Simulation summary

compound & symmetry & case & functional & remark & result & observed \\
\hline
Y-211 (Y211) & - & - & PBE0 & of the electrons alone, at long wavelengths & refractive index n 2.04; double refraction 0.0508 & - \\
NdTe2 & P4/nmm & - & revTPSS & - & a-axis length 4.465 Å; c-axis length 9.112 Å & a = 4.413, c = 9.026 Å (diffraction) \\
CsCl-type RhHf & - & - & r2SCANh & - & a-axis length 3.252 Å & a = 3.227 Å (CsCl type, X-ray diffraction) \\
Ba$_4$B$_{11}$O$_{20}$F & Cmc2$_1$ & - & r2SCANh & - & calculated smallest direct gap 6.46 eV & - \\
stephanite (Ag$_5$SbS$_4$) & - & - & PBE0 & - & calculated E$_g$ 2.21 eV & band gap 1.62 eV (stephanite, powder, diffuse reflectance spectroscopy) \\
orthorhombic Sb2Se3 & Pnma & - & BLYP & it relaxed far from the starting structure; without LO-TO splitting & highest-frequency Γ mode without LO–TO splitting 220 1/cm & highest zone-centre phonon 213.3 cm⁻¹ (orthorhombic Pbnm, single crystal, Raman spectroscopy) \\
Ni$_5$Pr & P6/mmm & - & revTPSS & - & formation energy per atom -0.21 eV/atom & formation enthalpy -161 kJ/mol (298 K, uses interpolated dissolution enthalpy for Pr, aluminium solution calorimetry) \\
KCu3S2 & C2/m & on the r2SCAN structure & r2SCAN0 & - & calculated smallest direct gap 2.54 eV & band gap 1.46 eV (powder, UV-vis absorption) \\
palladium silicide & P$\bar{6}$2m & - & BLYP & - & longitudinal sound speed c$_l$ 4.37 km/s; v$_T$ 1.55 km/s; θ$_D$ 176 K & Debye temperature 337 K (calorimetric, low-temperature specific heat) \\
copper cobalt tin sulfide & I$\bar{4}$2m & - & vdW-DF3-opt2 & in its own antiferromagnetic order & magnetic moment per atom 0.00 μB/atom & - \\
ordered In$_{0.5}$Al$_{0.5}$P & I$\bar{4}$2d & - & SCAN & - & a-axis length 5.675 Å; c-axis length 11.302 Å & - \\
EuZn2P2 & P-3m1 & - & PBE0 & - & calculated smallest direct gap 2.04 eV & - \\